{"compound": "tetragonal HfTaB2", "space_group": "#123", "system": "substitutional Cl impurity at the B site (next to 4 Hf and 2 Ta), 1 out of 16", "method": "r2SCAN", "lattice constant a [Å]": 3.333, "lattice constant c [Å]": 4.724, "mean distance from the doped site to its 6 nearest neighbours [Å]": 2.476, "change in volume per atom [%]": 1.674}
{"compound": "B2 NiAl", "space_group": "Pm-3m", "system": "Co substituting for Ni, 1 in 16", "method": "PBE", "lattice constant a [Å]": 2.890, "mean distance from the doped site to its 8 nearest neighbours [Å]": 2.496, "change in volume per atom [%]": -0.223}
{"compound": "MgZnSe2", "space_group": "R3m", "system": "Bi substituting for Se (next to 3 Mg and 1 Zn), 1 in 14", "method": "LDA", "lattice constant a [Å]": 4.051, "lattice constant c [Å]": 20.30, "mean distance from the doped site to its 4 nearest neighbours [Å]": 2.711, "change in volume per atom [%]": 2.326}
{"compound": "CdCl2-type NiCl2", "method": "rev-vdW-DF2", "lattice constant a [Å]": 3.449, "lattice constant c [Å]": 16.96, "density [g/cm³]": 3.695, "mean distance to the nearest neighbour [Å]": 2.384, "mean spacing of the layers [Å]": 5.654, "experiment": "a = 3.465, c = 17.304 Å (single crystal, single-crystal X-ray diffraction), density 3.544 g/cm³"}
{"compound": "akimotoite (MgSiO3)", "method": "LDA", "lattice constant a [Å]": 4.713, "lattice constant c [Å]": 13.43, "density [g/cm³]": 3.871, "mean distance to the nearest neighbour [Å]": 1.804, "mean distance from Si to its 6 nearest neighbours [Å]": 1.792, "experiment": "a = 4.728, c = 13.559 Å (ilmenite type), density 3.8 g/cm³ (akimotoite)"}
{"compound": "MgCdTe2", "space_group": "P3m1", "system": "Sb substituting for Mg, 1 in 9", "method": "PBEsol", "lattice constant a [Å]": 4.594, "lattice constant c [Å]": 7.530, "mean distance from the doped site to its 4 nearest neighbours [Å]": 3.013, "change in volume per atom [%]": 1.698}
{"compound": "monoclinic ordered InSb0.4As0.6", "space_group": "#5", "method": "PBEsol", "lattice constant a [Å]": 13.95, "lattice constant b [Å]": 6.286, "lattice constant c [Å]": 9.866, "density [g/cm³]": 5.635, "mean distance to the nearest neighbour [Å]": 2.678, "mean distance from Sb to its 4 nearest neighbours [Å]": 2.810}
{"compound": "In2AsSb", "space_group": "P3m1", "method": "PBE", "lattice constant a [Å]": 4.526, "lattice constant c [Å]": 7.448, "density [g/cm³]": 5.357, "mean distance to the nearest neighbour [Å]": 2.734, "shortest distance between two atoms [Å]": 2.688}
{"compound": "rhombohedral ordered LiTa0.5Nb0.5O3", "space_group": "#146", "system": "substitutional Na impurity at the Li site (site 1 of 2), 1 out of 8", "method": "PBE", "lattice constant a [Å]": 5.244, "lattice constant c [Å]": 13.95, "mean distance from the doped site to its 6 nearest neighbours [Å]": 2.338, "change in volume per atom [%]": 2.079}
{"compound": "BaFe2HfO6", "space_group": "R3", "system": "Co substituting for Fe (6-fold site), 1 in 6", "method": "PBE", "lattice constant a [Å]": 5.479, "lattice constant c [Å]": 14.56, "mean distance from the doped site to its 6 nearest neighbours [Å]": 2.102, "change in volume per atom [%]": -0.524}
{"compound": "NaLaOSe", "space_group": "R3m", "system": "Cl substituting for Se, 1 in 13", "method": "PBE", "lattice constant a [Å]": 4.000, "lattice constant c [Å]": 19.83, "mean distance from the doped site to its 6 nearest neighbours [Å]": 2.951, "change in volume per atom [%]": 1.208}
{"compound": "monoclinic PtCu2", "space_group": "#11", "method": "r2SCAN", "lattice constant a [Å]": 4.462, "lattice constant b [Å]": 2.718, "lattice constant c [Å]": 6.417, "density [g/cm³]": 13.75, "mean distance to the nearest neighbour [Å]": 2.565, "β of the conventional cell [°]": 91.06}
{"compound": "C2As2Te", "system": "sheet", "method": "PBEsol", "lattice constant a [Å]": 3.141, "lattice constant b [Å]": 5.424, "mean distance to the nearest neighbour [Å]": 2.073, "height between the outermost atoms [Å]": 6.398, "mean distance from As to its 3 nearest neighbours [Å]": 2.012}
{"compound": "Sb3AsSe3", "space_group": "R3m", "system": "Sn substituting for As, 1 in 4", "method": "r2SCAN", "lattice constant a [Å]": 10.75, "lattice constant c [Å]": 7.031, "mean distance from the doped site to its 3 nearest neighbours [Å]": 2.634, "change in volume per atom [%]": -1.084}
{"compound": "orthorhombic TiNbSi4", "space_group": "#38", "method": "PBEsol", "lattice constant a [Å]": 3.577, "lattice constant b [Å]": 3.524, "lattice constant c [Å]": 13.58}
{"compound": "tetragonal Zr3Si5C8", "space_group": "#81", "system": "substitutional Sb impurity at the Si site (site 4 of 4), 1 out of 10", "method": "LDA", "lattice constant a [Å]": 4.694, "lattice constant c [Å]": 8.967, "change in volume per atom [%]": 2.324}
{"compound": "vacancy-ordered double perovskite Cs2PbCl6", "method": "PBE", "lattice constant a [Å]": 10.83, "density [g/cm³]": 3.587, "mean distance to the nearest neighbour [Å]": 2.853, "shortest distance between two atoms [Å]": 2.574, "experiment": "a = 10.44 Å (K2PtCl6 type (J1_1))"}
{"compound": "trigonal WTiN2", "space_group": "#164", "method": "PBEsol", "lattice constant a [Å]": 2.829, "lattice constant c [Å]": 5.592, "density [g/cm³]": 11.13, "mean distance to the nearest neighbour [Å]": 2.137, "shortest distance between two atoms [Å]": 2.125}
{"compound": "rhombohedral ordered Ge0.75Si0.25", "space_group": "#160", "method": "r2SCAN", "lattice constant a [Å]": 3.966, "lattice constant c [Å]": 19.43, "density [g/cm³]": 4.631, "mean distance to the nearest neighbour [Å]": 2.414, "shortest distance between two atoms other than H [Å]": 2.399}
{"compound": "SnGeSiN4", "space_group": "Pm", "system": "Sb substituting for Sn (site 1 of 2), 1 in 4", "method": "PBEsol", "lattice constant a [Å]": 8.008, "lattice constant b [Å]": 3.115, "lattice constant c [Å]": 7.980, "mean distance from the doped site to its 4 nearest neighbours [Å]": 2.030, "change in volume per atom [%]": 0.274}
{"compound": "hcp Mg", "method": "r2SCAN", "lattice constant a [Å]": 3.174, "lattice constant c [Å]": 5.142, "experiment": "a = 3.209, c = 5.21 Å (298 K)"}
{"compound": "GeSc2SeTe3", "system": "two-dimensional (2D) nanosheet", "method": "PBEsol", "lattice constant a [Å]": 3.948, "height between the outermost atoms [Å]": 10.68}
{"compound": "SnGe4", "space_group": "Imm2", "system": "As substituting for Ge (site 5 of 5), 12.5% As", "method": "PBEsol", "lattice constant a [Å]": 4.359, "lattice constant b [Å]": 20.45, "lattice constant c [Å]": 5.708, "mean distance from the doped site to its 4 nearest neighbours [Å]": 2.489, "change in volume per atom [%]": 1.375}
{"compound": "InAl3N4", "space_group": "P3m1", "method": "PBEsol", "lattice constant a [Å]": 3.207, "lattice constant c [Å]": 10.46, "density [g/cm³]": 4.488, "mean distance to the nearest neighbour [Å]": 1.914, "shortest distance between two atoms [Å]": 1.873}